Computed values

pyrite-type GeN2 (Pa-3) (-1% uniaxial strain along [111]) was studied in GGA-PBEsol, where its 50th-percentile optical transition energy equals 7.841 eV, its energy difference ΔE with respect to the unstrained lattice equals 1.656 meV/atom and its uniaxial tensile stress (negative in compression) equals -5.840 GPa.
Li3NbO4 (I-43m) was studied in LDA, where its volume equals 8.9 Å^3/atom. When it is measured, the volume is 9.30 Å³/atom (295 K, diffraction).